Calculated properties

Within r²SCAN, AlAsGa2Te3 [Cm, monoclinic] is found to have an optical dielectric constant calculated with r2SCAN of 9.68.
The neutral Sb vacancy (V_Sb) in BaPd2Sb2 [I4/mmm, tetragonal] (Sb-rich conditions) was studied in r²SCAN, where its formation enthalpy equals 1.97 eV.
The (001) surface plane of HHf2Sb2 [P-4m2, tetragonal] (slab: large) was studied in learned potential, on a structure that it relaxed and DFT didn't, where its ΔE_O* (MLFF energy and relaxation, not DFT-relaxed) equals 0.47 eV.
chalcopyrite magnesium germanium phosphide was studied in r²SCAN, where its theoretical density equals 2.99 g/cm^3, its energy relative to competing phases equals 5 meV atom⁻¹ and its cohesive energy (E_coh) equals 3.50 eV atom⁻¹. Experimentally, MgGeP2 (sphalerite, F-43m) has a density of 2.92 g/cm³ (298 K, X-ray).
Within r²SCAN, OsBe15Sn16As32 [P-4] is found to have a cell volume per atom of 22.4 Å³ per atom.
Within r²SCAN, HfMg7Pr24 [P4/mmm, tetragonal] is found to have a cell volume per atom of 32.5 Å³ per atom.
Within r²SCAN, pentaniobium trisilicide [I4/mcm, tetragonal] is found to have a cell volume per atom of 16.1 Å³ per atom. When it is measured, the volume is 15.91 Å³/atom (diffraction).
Within r2SCAN+U, BaCr2O4 [Pmmn, orthorhombic] is found to have a shear modulus of 51 GPa and a modulus of elasticity in tension of 135 GPa.
Within r²SCAN, the (310) surface plane of HgMg2S3 [Cmc2_1, orthorhombic] is found to have a surface formation energy of 0.47 J m⁻².
Nb3Si2 [P4/mbm, tetragonal] was studied in r2SCAN, for its lowest face, where its E_surf equals 2.13 J m⁻² and its work function equals 4.19 eV.
Within HSE, PrBi7Sn6O24 [P1] (remark: 4f levels left out) is found to have a computed E_g of 2.80 eV.
Within r²SCAN, the neutral N vacancy (V_N) in Mo3NZn2 [P4_132, cubic] is found to have a change in net magnetic moment per vacancy of 0.00 μ_B.
hexagonal magnesium boron nitride was studied in r2SCAN+rVV10, where its theoretical density equals 2.42 g/cm^3, its energy relative to competing phases equals 23 meV atom⁻¹ and its cohesive energy (E_coh) equals 4.80 eV atom⁻¹. In experiments on Mg3BN3 (P63/mmc), the density is 2.4 g/cm³ (hexagonal, Mg3BN3(I), low-pressure phase, calculated from lattice parameters).
Ba2Br2CuO2 [I4/mmm, tetragonal] was studied in r2SCAN+rVV10, where its ΔH_f equals -2.20 eV atom⁻¹.
Within r²SCAN, ScSnZr [P6_3/mmc, hexagonal] is found to have a cell volume per atom of 22.1 Å³ per atom.
Within HSE, stannite-type CuGaS4Zn2 is found to have a net spin moment of 0.00 μB/atom.
Within r2SCAN+rVV10, the (212) surface of CaTlBi2 [P4/mmm] is found to have a surface formation energy of 0.54 J m⁻².
Within HSE, Ca3F10Rb4 [I4/mmm, tetragonal] is found to have a computed E_g of 8.26 eV.
Al4Ba6O15Sc2 [Cc, monoclinic] was studied in a fit to the RPA's screening (on r2SCAN's bands), where its range-separation parameter equals 1.37 Å⁻¹.
Within r²SCAN, the (31-1) surface plane of Cu2HfS5Sr2 [C2/m, monoclinic] is found to have a surface formation energy of 0.45 J m⁻².
Within r²SCAN, MgRhSc4 [F-43m, cubic] is found to have a bulk elastic modulus of 69 GPa.
Within optB86b-vdW, DyKO2 [R-3m, rhombohedral] (remark: 4f levels left out) is found to have a computed E_g of 3.99 eV.
Within r2SCAN+rVV10, the (21-30) surface plane of As2CoZr6 [P-62m, hexagonal] (ISPIN = 1) is found to have a surface formation energy of 1.95 J m⁻².
Within r²SCAN, FeIr [Pm-3m, cubic] is found to have a shear modulus of 96 GPa and a modulus of elasticity in tension of 255 GPa.
Y3O4Cl [Cmcm] was studied in r²SCAN, where its cell volume per atom equals 17.0 Å³ per atom.
LiP2Se6V [C2, monoclinic] was studied in r²SCAN, where its interlayer sliding barrier equals 0.69 meV/Å² and its interlayer slip barrier (harder-to-shear interface if there are two) equals 0.69 meV/Å².
The (001) surface plane of AgHf14O32Zr [P1, triclinic] was studied in r²SCAN, where its surface formation energy equals 1.49 J m⁻².
Within r²SCAN, the (100) surface plane of O5Sb2Sr2 [P2_1/m, monoclinic] is found to have a surface formation energy of 0.16 J m⁻².
Co at an interstitial site (Co_i) in ordered Sn0.25Ge0.5Si0.25 [I-42d, tetragonal] was studied in the study of a defect (r2SCAN, against HSE06's band edges), where its mid-gap defect formation energy in the most favourable chemical-potential limit equals 3.25 eV and its ΔE_f of the interstitial (E_F at mid-gap, μ of the pure element) equals 2.05 eV.
Within r2SCAN+rVV10, MgHgSi2As4 [I-42m] is found to have a net spin moment of 0.00 μB/atom.
CrIr6O36Sc17 [P1, triclinic] was studied in r²SCAN, where its theoretical density equals 6.05 g/cm^3, its energy relative to competing phases equals 85 meV atom⁻¹ and its cohesive energy (E_coh) equals 6.58 eV atom⁻¹.
Within r2SCAN+U, sodium iron double molybdate [C2/c, monoclinic] is found to have a shear modulus of 21 GPa and a modulus of elasticity in tension of 54 GPa.